DFT results

r2SCAN+rVV10 predicts that Rb2NaLiSrCa3I12 (space group C2) has a calculated minimum direct energy gap of 4.37 eV. HSE06 predicts that lithium zinc tin sulfide (Li2Zn3SnS6) (space group P-421m, tetragonal) has a calculated minimum direct energy gap of 3.07 eV and a bandgap calculated with spin–orbit coupling (SOC) of 2.99 eV. HSE06 predicts that Bi2S2Te (space group Pnma, orthorhombic) has a calculated minimum direct energy gap of 1.59 eV. HSE06 gives aluminum tantalum oxide (AlTaO4) (space group C2/m, monoclinic) a calculated minimum direct energy gap of 6.09 eV. HSE06 gives tin vanadium iodide (SnV2I6) (space group P-31m, trigonal) a calculated minimum direct energy gap of 2.73 eV. HSE06 predicts that gallium selenide (Ga7Se10) (space group R32, rhombohedral) has a calculated minimum direct energy gap of 2.58 eV and a bandgap calculated with spin–orbit coupling (SOC) of 2.52 eV. Experiment gives AsGe (C2/m) a band gap of 0.8 eV (monoclinic layered, single crystal, 77 K, scanning tunnelling spectroscopy). HSE06 predicts that AsGe (space group C2/m, monoclinic) has a calculated minimum direct energy gap of 1.70 eV and a bandgap calculated with spin–orbit coupling (SOC) of 1.45 eV. HSE06 gives sodium copper oxide (NaCuO2) (space group C2/m, monoclinic) a calculated minimum direct energy gap of 2.91 eV.